First-principles data

- full-Heusler Co2ZrGa: MACE-MPA-0 (machine-learned potential) mean atomic volume 13.9 A^3/atom
- SnO in F-43m: LDA mean atomic volume 19.5 A^3/atom; vs observed: SnO (P4/nmm): volume 18.13 Å³/atom (296 K, diffraction)
- Lu2ScAlO6 in I4/m, at p = 4 GPa: CHGNet 0.3.0 (machine-learned potential) mean atomic volume 10.8 A^3/atom
- Fe2CoPd5 in P4/mmm, (100)-plane biaxial strain: -1.5%: EAM (force field) mean atomic volume 13.5 A^3/atom
- NaYO2 in R-3m: PBEsol mean atomic volume 13.7 A^3/atom; vs observed: NaYO2 (C2/c): volume 13.62 Å³/atom (diffraction)
- TaTi3Si4 in Pm: PET-OMAD-S (machine-learned potential) mean atomic volume 14.6 A^3/atom
- β-MoSi2 in P6222, +3.6% biaxial strain in the (0001) plane: PW91 mean atomic volume 14.4 A^3/atom; vs observed: unstrained MoSi2 (I4/mmm): volume 13.42 Å³/atom (diffraction)
- Pb4SnSe5 in I4/mmm, (001)-plane biaxial strain: -2%: PET-OMAD-S (machine-learned potential) mean atomic volume 27.0 A^3/atom
- Ta4VC5 in I4/mmm: PBE mean atomic volume 10.9 A^3/atom
- VMo2N3 in P-3m1: PBEsol mean atomic volume 9.3 A^3/atom
- Ta5Ge3 in I4/mcm, +0.75% biaxial strain in the (001) plane: PBEsol mean atomic volume 16.5 A^3/atom
- In3GaSe2S2 in P3m1, (0001)-plane biaxial strain: -3%: PBE+D3(BJ) mean atomic volume 25.5 A^3/atom
- Ge2Sb2Te5 in Cm, (100)-plane biaxial strain: +1.2%: PBEsol mean atomic volume 30.3 A^3/atom
- Ge-IV: PBEsol mean atomic volume 21.1 A^3/atom; vs observed: Ge (Fd-3m): volume 22.63 Å³/atom (diffraction)
- Sc2InAl2N5 in R-3m, -1% uniaxial strain along [0001]: MACE-MPA-0 (machine-learned potential) mean atomic volume 10.6 A^3/atom
- Pb5STe4 in I4/mmm, ε_[100] = +1.5%, uniaxial: PET-OMAD-S (machine-learned potential) mean atomic volume 32.1 A^3/atom
- TlFeW2O8 in P2/c: PBE+U mean atomic volume 13.8 A^3/atom
- ilmenite CoMnO3, (0001)-plane biaxial strain: -0.8%: PBEsol (remark: not the ground state) mean atomic volume 9.2 A^3/atom
- rocksalt ZnO, (001)-plane biaxial strain: -1%: PBEsol mean atomic volume 9.7 A^3/atom; vs observed: unstrained ZnO (P63mc): volume 11.90 Å³/atom (293 K, diffraction)
- Mn2Cu3 in C2/m, +3% biaxial strain in the (001) plane: MACE-MPA-0 (machine-learned potential) mean atomic volume 13.0 A^3/atom
- ZnHgSSe in R3m: Stillinger-Weber (force field) mean atomic volume 24.0 A^3/atom
- hexagonal BaVSe3 in P63/mmc: PET-OMat-S (machine-learned potential) mean atomic volume 25.6 A^3/atom; vs observed: volume 24.87 Å³/atom (diffraction)
- KF in Fm-3m: r2SCAN mean atomic volume 18.7 A^3/atom; vs observed: volume 19.11 Å³/atom (diffraction)
- CdHgSe2 in P3m1, (11-20)-plane biaxial strain: -4.5%: PET-MAD-S 1.6 (machine-learned potential) mean atomic volume 28.3 A^3/atom